First-principles data

alpha-quartz SiO2 (P3221), Y on Si's site, charge -1, atom: Si with 4 O at 1.57 to 1.64 Å, 3.3 Å from the defect / r2SCAN ΔSCF (remark: such values missed their lab check; the frozen core may make Si's shifts 10 to 20% too large) / Si 2p core-electron binding energy shift (ΔCEBE) relative to the pristine lattice: -1.60 eV / initial-state contribution to the Si 2p core-level shift relative to the perfect crystal: -1.51 eV / final-state relaxation contribution to the Si 2p BE shift from the perfect-lattice value: -0.09 eV
HCP Ru(0001)–FCC Ir(111) contact, listed from the bottom up, strained by up to 0.3%, each crystal's close-packed rows turned from the last one's by 22° / PBEsol + spin-orbit coupling + Landauer transport (remark: the same calculation in r2SCAN missed its lab check; an idealized interface) / RA: 0.687 fΩ m² / 1 − T̄ for electrons incident from the lower Ru (T̄ = mean transmission probability): 51.8 % / average reflection probability R for electrons incident from the upper Ir side: 56.7 % / Landauer conductance divided by cross-sectional area: 0.7897 ×10¹⁵ S/m²
a free-standing (101) film of 6 cation layers cut from polar orthorhombic (Pca21) HfO2, polar axis c, with 1 × (F⁻ added on the positive face and O replaced by F on the negative face) per 36 Å² cell / r2SCAN+rVV10 (remark: not checked against measurements) / Δd_1,2/d<sub>bulk</sub> (cation layers counted from the positive-polarization face): -10.0 % / Δd_2,3/d<sub>bulk</sub> (cation layers counted from the positive-polarization face): 4.3 % / Δd_3,4/d<sub>bulk</sub> (cation layers counted from the positive-polarization face): -4.4 % / Δd_4,5/d<sub>bulk</sub> (cation layers counted from the positive-polarization face): 7.5 % / Δd_5,6/d<sub>bulk</sub> (cation layers counted from the positive-polarization face): -10.4 %
S substitution for Al at the (112)[1-10] symmetric tilt GB in CuAl<sub>2</sub> (θ phase), solute concentration at the boundary of 1 atom/0.83 nm² / r²SCAN (remark: not checked against measurements) / E<sub>seg</sub> at the most stable segregation site, relative to a substitutional site in bulk CuAl<sub>2</sub> (negative if bound): -0.43 eV
La<sub>2</sub>Ni<sub>3</sub> (#64), a < c < b / r²SCAN / a: 4.961 Å / lattice parameter b: 9.640 Å / c-axis length: 7.929 Å [observed: a = 5.114, b = 9.732, c = 7.907 Å (diffraction, on the paper's own axes)]
InGaZnO<sub>4</sub> quenched into the amorphous state at 270 K ps⁻¹, O atom (bonded to 1 In and 2 Ga; 2.72 Å from the defect) at interstitial H (charge -1; as H on metal; nearest metals Ga at 1.6 Å, Ga at 2.2 Å, In at 2.2 Å, Ga at 2.8 Å and Zn at 3.0 Å) / HSE06 on r2SCAN geometries (remark: such values missed their lab check; a learned potential made the glass; usually not the lowest form at this charge) / ¹⁷O NMR quadrupolar coupling parameter C_Q: 5.49 MHz
ordered Sc<sub>0.125</sub>Al<sub>0.875</sub>N (#8), Na<sub>Al</sub> center, ordered compound, not a random alloy, Wyckoff site 2a, 4 × N at d<sub>avg</sub> = 1.91 Å / r2SCAN with HSE06 band edges + a polaron self-interaction correction (remark: a lower state may be missing; the host's gap may be too narrow) / trap level E<sub>t</sub> − E<sub>v</sub> (2-/-): 2.10 eV / trap depth E<sub>c</sub> − E<sub>t</sub> (2-/-): 3.25 eV
wurtzite gallium nitride (#186), Si<sub>N</sub> center, q = -1 / r²SCAN / average partial charge from Bader analysis of 4 gallium atoms 2.2 Å away from the defect center: 1.09 e / Q_Ga (Bader, single atom at r = 3.2 Å from the defect centre): 1.62 e / average partial charge from Bader analysis of 11 nitrogen atoms 3.3 Å away from the defect center: -1.61 e
a-InGaZnO (In:Ga:Zn = 10:1:1), In atom (bonded to 5 O at 2.01 to 2.30 Å), pristine, quenched model 3 / LAK on r2SCAN geometries (remark: such values missed their lab check, which had only other elements; a learned potential made the glass) / ¹¹⁵In NQCC (C_Q): -338 MHz
P21/c-phase Hf<sub>0.5</sub>Zr<sub>0.5</sub>O<sub>2</sub> with 12.5% of the cation sites taken by La and 6.25% of the anion sites taken by F, zero pressure, one Hf<sub>14</sub>Zr<sub>14</sub>La<sub>4</sub>O<sub>60</sub>F<sub>4</sub> SQS / HSE06 on r2SCAN+rVV10 geometries (remark: not checked against measurements) / energy relative to the polar o-phase (Pca2_1): -43.5 meV per formula unit
Cu (copper) (#225), atomic chlorine adsorbed on the (111) surface, close-packed A step (square microfacet), unreconstructed vicinal (557) surface, terrace width 12.4 Å, one Cl per 7.6 Å of step length / RPBE on rescaled PBEsol geometries (remark: not checked against measurements) / energetic preference for the best step site over the best terrace site (positive for accumulation at steps): 0.38 eV / change in step energy per unit length on moving Cl from the terrace to the step: -49 meV/Å / dilute-limit Boltzmann estimate of log10(best step site occupancy/best terrace site occupancy) at 25 °C: 6.5 / dilute-limit Boltzmann estimate of log10(best step site occupancy/best terrace site occupancy) at 200 °C: 4.1 / dilute-limit Boltzmann estimate of log10(best step site occupancy/best terrace site occupancy) at 400 °C: 2.9
gaseous WH(SiH3O)Cl4 / ωB97X-D3(BJ) / electric dipole moment: 1.59 D
transition state for inward diffusion of H at CoSi(100) with mixed Co/Si termination, H coverage 1.3 atoms/nm², between the most stable surface site and the most stable subsurface site up to 2.15 Å deep / rev-vdW-DF2 / H vibrational frequency (lower of two transverse modes, frozen lattice): 1222 cm^-1 / higher of the two H vibrational frequencies perpendicular to the path (host atoms fixed): 1930 cm^-1
K substituted at the Ti position in non-crystalline Ti<sub>42</sub>C<sub>17</sub>N<sub>41</sub>, arithmetic mean over sites / r²SCAN (remark: not checked against measurements; a learned potential made the glass; only 1 site gave a value; sites were chosen for an easy hop of the host's atom) / migration barrier into a neighboring Ti vacancy: 1.73 eV
amorphous C<sub>96</sub>H<sub>54</sub> (a-C:H, [H] = 36 at.%), one HF molecule, guest in the ring of 24 C forming one cell's bottleneck, centered 1.69 Å from the nearest atom of the guest-free glass, with a closest H–C contact of 1.76 Å / rev-vdW-DF2 on r2SCAN+rVV10 geometries (remark: not checked against measurements; the glass is a bond-switching model) / permeation barrier (highest point on the lowest-barrier path through the glass, relative to the free gas): 0.32 eV / diffusion barrier (highest point on the lowest-barrier path through the glass, relative to the lowest-energy site): 0.86 eV
a-InGaZnO (In:Ga:Zn = 2:1:3), In atom (bonded to 5 O and 1 H; to 5 O without the defect; 2.20 Å from the defect) at an O vacancy holding one H (charge -1; as H on metal; the missing O was bonded to 1 In, 2 Ga and 1 Zn; nearest metals Ga at 1.3 Å, In at 1.7 Å, Zn at 2.7 Å, Ga at 3.1 Å and Zn at 3.3 Å) / r²SCAN (remark: such values missed their lab check, which had only other elements; a learned potential made the glass; metals trap two of the electrons, and in HSE06 such forms are almost never as stable as charge +1) / ¹¹⁵In NQCC (C_Q): 166 MHz / η (EFG): 0.12
Ga,F-codoped polar orthorhombic ZrO<sub>2</sub> (Pca2₁) with Ga on 3.12% of cation sites and F on 1.56% of anion sites, stress-free, one SQS (Zr<sub>31</sub>GaO<sub>63</sub>F), homogeneous switching, polar layers become spacers and spacers become polar / r2SCAN+rVV10 (remark: not checked against measurements; the band's highest image may be no saddle; another path to the same state is lower) / energy barrier to polarisation reversal, ΔE<sub>b</sub>: 100.6 meV per formula unit
TaSi2 (P6222), interstitial Mg / PBEsol on r2SCAN geometries (remark: not checked against measurements; it pushes an atom of Si off its site) / solution energy of Mg relative to bulk Mg: 5.34 eV
gas-phase reaction TiI4 + HF → TiFI3 + HI / transition-state theory on CCSD(T)//PBE0-D3(BJ) (remark: not checked against measurements; the barrier from the reactants' complex may be much higher) / lg(k′/s⁻¹) at 200 °C and 100 Pa coreactant partial pressure, pseudo-first-order: -1.6 / lg(k′/s⁻¹) at 300 °C and 100 Pa coreactant partial pressure, pseudo-first-order: -0.7 / lg(k′/s⁻¹) at 400 °C and 100 Pa coreactant partial pressure, pseudo-first-order: 0.0
GaAs (F-43m) with N on 1.56% of the As sites (3.4×10²⁰ cm⁻³), periodic array of neutral dopants, at the undoped r2SCAN lattice, no spin-orbit coupling / LAK on r2SCAN geometries (remark: not checked against measurements) / shift of the valence band maximum on doping, referenced to the host atomic cores: -0.015 eV / spectral weight retained by the valence band edge: 97 % / N share of the VB edge: 0.6 %
the reaction AlH(CH3)2* + RhCl3* → AlH(CH3)2Cl* + RhCl2* on Al/Rh-terminated RhAl(110) / r2SCAN+rVV10//rev-vdW-DF2 (remark: this method puts whole depositions too far uphill; a bond is so stretched that an adsorbate may be little more than its pieces) / ΔE<sub>rxn</sub> (species adsorbed separately): -0.98 eV
NiSi (nickel monosilicide) (#62), magnesium diffusion via vacancies, substitutional on the Si site, paired with a Si vacancy, b < a < c setting, chemical potentials limited by the elemental phases or spontaneous vacancy formation, competing compounds neglected / RPBE on r2SCAN geometries (remark: the same calculation in r2SCAN missed its lab check; an upper bound; diffusion in real samples may be far faster) / activation energy of diffusion with equilibrium vacancies, Ni-rich: 1.93 eV / activation energy of diffusion with equilibrium vacancies, Si-rich: 2.85 eV
gas-phase reaction SiMe4 + NH3 → SiMe3(NH2) + CH4 / transition-state theory on r2SCAN-D4//PBE0-D3(BJ) (remark: not checked against measurements; the barrier from the reactants' complex may be much higher) / lg(k′/s⁻¹) at 200 °C and 100 Pa coreactant partial pressure, pseudo-first-order: -19.4 / lg(k′/s⁻¹) at 300 °C and 100 Pa coreactant partial pressure, pseudo-first-order: -15.4 / lg(k′/s⁻¹) at 400 °C and 100 Pa coreactant partial pressure, pseudo-first-order: -12.6
gaseous FeCl(CO), name: carbonylchloroiron / PBE0-D3(BJ)//ωB97X-D3(BJ) (remark: not checked against measurements) / vertical IE: 8.80 eV / ionization energy (adiabatic): 8.21 eV / electron affinity (vertical): 1.16 eV / AEA: 1.36 eV / vertical detachment energy of the anion: 1.50 eV